DFT results

At the rev-vdW-DF2 level, a sheet of SnZnS2 [R3m] (1L) shows a computed minimum direct band gap of 1.862 eV.

According to PBE, a neutral V_Sc center (site 2 of 2) in ordered Sc0.5In0.5N [C2/m] (24-atom host supercell) (remark: doubtful: the moment doesn't fit the electron count, so bands are partly filled on this k-mesh) has a total magnetic moment per cell of 0.762 μB and a maximum local spin moment of 0.105 μB.

According to HSE06@PBE, a sheet of Ga2SeS [C2/m] (1 layer) has a computed band-gap energy of 3.05 eV.

According to LDA+SOC, 1T-PtSe2 has a near-Fermi-level density of states (DOS, window half-width ≈ 0.2 eV) of 0.253 states/eV per atom and a ⟨vF⟩ of 4.732 10⁵ m/s.

According to PBEsol, ordered In0.75Ga0.25As0.75P0.25 [Amm2] has a mean bond length at the As site for 4-fold coordination of 2.585 Å.

According to LDA, a Sb_Se center (site 2 of 4) in Hg3Cd3S2Se4 [P3m1] (25% Sb-doped) (remark: doubtful) has a total magnetic moment per cell of 0.041 μB and a maximum local spin moment of 0.031 μB.

According to MACE-MPA-0 (machine-learned potential), GaAl4Sb5 [R3m] has a ΔEf of -0.17 eV per atom.

According to TPSS, a (110) slab of zincblende ZnO (9.7 Å thick film) (remark: doubtful: it includes the strain energy of another functional's geometry) has a specific surface energy of 0.94 J/m^2.

According to HSE06, a (010) slab of ordered AlP0.4As0.4Sb0.2 [Imm2] (8.1 Å thick film) has an ionization potential (IP) of 5.35 eV.

At the LDA level, the (100) surface of NaMnSb [P4/nmm] (10.8 Å film) (remark: not the ground state) shows a near-Fermi-level density of states (DOS, window half-width ≈ 0.2 eV) of 0.780 states/eV per atom, a near-EF spin polarization of -15.83 % and a maximum local spin moment of 3.709 μB.

At the SevenNet-0 (machine-learned potential) level, La2AgCuSe4 [Pma2] shows a ΔEf of -1.31 eV per atom.

At the PBEsol level, a neutral V_Sb center (4-fold site) in Pd2LaSb2 [P4/nmm] (30-atom host supercell) shows a near-Fermi-level density of states (DOS, window half-width ≈ 0.4 eV) of 0.455 states/eV per atom.

At the PBEsol level, a (001) slab of NbLaO4 [I41/a] (5.7 Å thick film) shows an average nearest-neighbor distance of 1.940 Å, a film thickness measured between the outermost atomic centers of 4.589 Å and a shortest interatomic distance d_min of 1.823 Å.

At the optB88-vdW level, a (100) slab of MnP-type CrP (5.3 Å thick film) (remark: doubtful) shows a near-Fermi-level density of states (DOS, window half-width ≈ 0.2 eV) of 1.062 states/eV per atom.

At the MS2 level, AuCuSn2 [P3m1] (remark: doubtful: it includes the strain energy of another functional's geometry) shows a ΔEf of -0.18 eV per atom.

According to PW91, a Bi_Ni center in NiS [R-3m] (substitution level 1/14) has a near-Fermi-level density of states (DOS, window half-width ≈ 0.4 eV) of 0.685 states/eV per atom, a total magnetic moment per cell of 0.005 μB and a maximum local spin moment of 0.002 μB.

At the PBEsol level, Pb3C2Ge [P3m1] shows a near-Fermi-level density of states (DOS, window half-width ≈ 0.2 eV) of 0.226 states/eV per atom.

At the PBE level, GaN [Cmc21] (with +1.5% equibiaxial strain applied parallel to (11-20)) shows a cell length a of 3.191 Å, a unit-cell parameter b of 5.656 Å and a cell length c of 5.320 Å.

At the PBE+D3(BJ) level, a sheet of MoW2S4Se2 [Cm] (1L) (remark: doubtful) shows a conduction-band effective mass of 0.48 m_e.

At the r²SCAN level, Cs2PtC2 [P-3m1] shows an average volume per atom of 29.4 Å³/atom. Measurements on it find a volume of 28.71 Å³/atom (diffraction).

At the PET-MAD-S 1.6 (machine-learned potential) level, Sc6Ga3YN10 [Pm] shows an ω_max(Γ) of the simulation cell of 653.5 cm⁻¹ and an Y2Sc3N5–Ga2Sc3N5 mixing energy (C2/m endmembers as reference) of 28.43 meV atom⁻¹.

At the r²SCAN level, the (010) surface of CdZnTe2 [Cm] (4.4 Å film) shows an average nearest-neighbor distance of 2.623 Å, a film thickness measured between the outermost atomic centers of 2.902 Å and a shortest interatomic distance d_min of 2.563 Å.

According to HSE06, Sn substituting for Ga (next to 1 As and 3 P) in Ga3PAsSb [P3m1] (1 in 12) has a computed ε(lowest unoccupied) − ε(highest occupied) of 0.000 eV.

According to PBE+D3(BJ), a (10-10) slab of CuAuSb2 [P-3m1] (14.9 Å thick film) has a computed band-gap energy of 0.00 eV.